SrMgCu2Hg2 [P-3m1] / HSE (remark: without LO-TO splitting) / highest Γ-point phonon frequency: 193 cm^-1
ZrTiPd2Cu2In2 [P-4m2] / r²SCAN (remark: without LO-TO splitting) / highest Γ-point phonon frequency: 218 cm^-1
LaPdAl [P-6m2] / MACE-MPA-0 (machine-learned potential) (remark: without LO-TO splitting) / highest Γ-point phonon frequency: 236 cm^-1
HgZn2Sn2Te5 [Imm2] / PET-OMAD-S (machine-learned potential) (remark: without LO-TO splitting) / highest Γ-point phonon frequency: 129 cm^-1
InAl2NAs2 [Cm] / r²SCAN (remark: without LO-TO splitting) / highest Γ-point phonon frequency: 642 cm^-1
Be2ZnHgS4 [P-42m], +1% biaxial strain in the (001) plane / N12-SX (remark: without LO-TO splitting) / highest Γ-point phonon frequency: 548 cm^-1
davemaoite (CaSiO3) [Pm-3m] / B1WC (remark: without LO-TO splitting) / highest Γ-point phonon frequency: 759 cm^-1
RbAgTe [P4/nmm] / PET-OMAD-S (machine-learned potential) (remark: without LO-TO splitting) / highest Γ-point phonon frequency: 115 cm^-1
β-cristobalite SiO2 [I-42d] / PET-OMAD-S (machine-learned potential) (remark: without LO-TO splitting) / highest Γ-point phonon frequency: 1092 cm^-1 [experiment: SiO2 (P42/mnm): highest zone-centre phonon = 966.2 cm⁻¹ (Raman)]
MgPt2Si2 [C2/m] / HSE (remark: without LO-TO splitting) / highest Γ-point phonon frequency: 434 cm^-1
CuHg2GaS4 [I-4] / LDA (remark: without LO-TO splitting) / highest Γ-point phonon frequency: 352 cm^-1
PtPd2 [P-3m1] / EAM (force field) (remark: without LO-TO splitting) / highest Γ-point phonon frequency: 191 cm^-1